Ti4SiC2S [#187] by PET-OMAD-S (machine-learned potential) -> mean atomic volume 12.4 Å3/atom
D022 NbAl3 [#139] by SevenNet-0 (machine-learned potential) -> mean atomic volume 16.1 Å3/atom
PdPtPTe3 [#12] by r²SCAN+D3(BJ)-ATM -> mean atomic volume 22.9 Å3/atom
BaLaTi2N5 [#123] by r²SCAN -> mean atomic volume 14.3 Å3/atom
CsRbInBiI6 [#216] by r²SCAN-L -> mean atomic volume 49.6 Å3/atom
wolframite-type MgWO4 by PET-OMat-S+D3(BJ) (machine-learned potential) -> mean atomic volume 11.2 Å3/atom; vs measured: volume 10.98 Å³/atom (diffraction)
MnPd4Cu4 [#139] by GGA-PBEsol -> mean atomic volume 13.0 Å3/atom
Cs2Rb2AgAuP2 [#5] by PET-OMat-S+D3(BJ) (machine-learned potential) -> mean atomic volume 32.2 Å3/atom